| Formula | Symmetry | Case | Functional | Remark | Result | experimental value |
|---|---|---|---|---|---|---|
| CuAlSeTe | Cc | Sb substituting for Te, 1 in 8 | WC | - | calculated max. energy gap near EF 0.858 eV; calculated electronic gap between occupied and empty levels 0.000 eV | - |
| Cs2Li2HfSe4 | C222, orthorhombic | neutral Li(Hf), 36 atoms/cell | DD-RSH-CAM | doubtful | calculated max. energy gap near EF 2.055 eV; calculated electronic gap between occupied and empty levels 2.055 eV | - |
| ordered Cs0.4Li0.6Br | C2/m, monoclinic | S(Br) (4-fold site), 1/15 substitution | CAM-B3LYP | doubtful | calculated max. energy gap near EF 5.535 eV | - |
| ScAgSe2 | P-3m1, trigonal | - | HSE06 | - | calculated max. energy gap near EF 1.539 eV; calculated electronic gap between occupied and empty levels 1.539 eV | - |
| CsCu3O2 | P-3m1 | Zn substituting for Cu, 1 in 18 | HISS | - | calculated max. energy gap near EF 2.079 eV; calculated electronic gap between occupied and empty levels 1.076 eV; total spin magnetic moment of the cell 1 μ_B; largest on-site spin moment 0.129 μ_B | - |
| zinc blende MgS | - | neutral S(i), 54 atoms/cell | GW (G0W0@PBEsol) | - | calculated max. energy gap near EF 3.954 eV; calculated electronic gap between occupied and empty levels 3.954 eV | - |
| MgAg2SnS4 | P-42m, tetragonal | - | mBEEF | - | calculated max. energy gap near EF 1.106 eV; calculated electronic gap between occupied and empty levels 1.106 eV | - |
| CuAs7PS7Br | P21/c, monoclinic | Cl(Br), 1/4 substitution | HSE12 | - | calculated max. energy gap near EF 2.943 eV; calculated electronic gap between occupied and empty levels 2.943 eV | - |
| Pb3SnS4 | P21/m, monoclinic | - | HSE06 | - | calculated max. energy gap near EF 1.123 eV; calculated electronic gap between occupied and empty levels 1.123 eV | - |
| Ga6AlN7 | I-4m2, tetragonal | C(N) (site 2 of 4), 7.14% C-doped | HSE06 | doubtful: the run may have ended in a false, metastable or unconverged electronic or spin state | calculated max. energy gap near EF 2.507 eV; total spin magnetic moment of the cell 0.333 μ_B; largest on-site spin moment 0.102 μ_B | - |
| scheelite-type CaMoO4 | - | Ba(Ca), 1/8 substitution | HSE06 | - | calculated max. energy gap near EF 5.128 eV; calculated electronic gap between occupied and empty levels 5.128 eV | undoped CaMoO4 (tetragonal scheelite, I41/a): band gap = 4.5 eV (single crystal, optical absorption) |
| BaAg2GeS4 | I222, orthorhombic | - | PBEsol | - | calculated max. energy gap near EF 0.499 eV; calculated electronic gap between occupied and empty levels 0.499 eV | BaAg2GeS4 (tetragonal, I-42m): band gap = 2.02 eV |
| Cd5ZnS5Te | Cm, monoclinic | neutral V(S) (site 5 of 5), 36 atoms/cell | PBEsol | - | calculated max. energy gap near EF 0.751 eV; calculated electronic gap between occupied and empty levels 0.751 eV | - |
| LiNbO3-type ZnTiO3 | R3c, rhombohedral | Ge(Ti), 1/8 substitution | HSE06 | - | calculated max. energy gap near EF 4.375 eV; calculated electronic gap between occupied and empty levels 4.375 eV | undoped ZnTiO3 (R-3): band gap = 3.1 eV |
| ordered Ge0.5Si0.5O2 | P21/c, monoclinic | - | HSE06@PBE | - | calculated max. energy gap near EF 5.103 eV; calculated electronic gap between occupied and empty levels 5.103 eV | - |
| Sr2SnO4 | Cmce | - | LDA | - | calculated max. energy gap near EF 2.787 eV; calculated electronic gap between occupied and empty levels 2.787 eV | optical gap = 4.6 eV (roughly, at an unstated temperature, by optical absorption) |
| alpha-SrTa2O6 | - | Br(O) (site 2 of 4), 1/24 substitution | DD-r2SCANH | doubtful: the k-mesh, or the interpolation on it, may be too coarse | calculated max. energy gap near EF 3.822 eV; calculated electronic gap between occupied and empty levels 0.679 eV | undoped SrTa2O6 (orthorhombic, Pnma): band gap = 4.4 eV |
| wurtzite BeO | P63mc | Ni substituting for Be, 1 in 36 | DD-r2SCANH | doubtful: the run may have ended in a false, metastable or unconverged electronic or spin state | calculated max. energy gap near EF 3.602 eV; calculated electronic gap between occupied and empty levels 3.602 eV | undoped BeO (P63mc): band gap = 10.59 eV (ground-state structure, not zinc-blende; at Γ) |
| TlCuPSe3 | P21/c, monoclinic | Mg(Tl), 1/8 substitution | PBEsol | - | calculated max. energy gap near EF 1.170 eV; calculated electronic gap between occupied and empty levels 0.000 eV | - |
| Ag2ZnSiO4 | Pc, monoclinic | Cu(Zn), 1/4 substitution | PBEsol | - | calculated max. energy gap near EF 0.285 eV; calculated electronic gap between occupied and empty levels 0.285 eV | - |
| ordered Sn0.0625Ge0.875Si0.0625 | P3m1, trigonal | neutral Si(Sn), 64 atoms/cell | HSE06 | - | calculated max. energy gap near EF 0.361 eV; calculated electronic gap between occupied and empty levels 0.361 eV | - |
| In3GaP2Sb2 | P1 | - | HSE06 | - | calculated max. energy gap near EF 0.242 eV; calculated electronic gap between occupied and empty levels 0.242 eV | - |
| CsK3Au2Sb2 | Pm | neutral Au-on-Cs antisite, 32-atom cell | optB88-vdW | - | calculated max. energy gap near EF 0.803 eV; calculated electronic gap between occupied and empty levels 0.803 eV | - |
| Ti2Pt2InBi | Fdd2, orthorhombic | - | HSE06 | - | calculated max. energy gap near EF 1.195 eV; calculated electronic gap between occupied and empty levels 1.195 eV | - |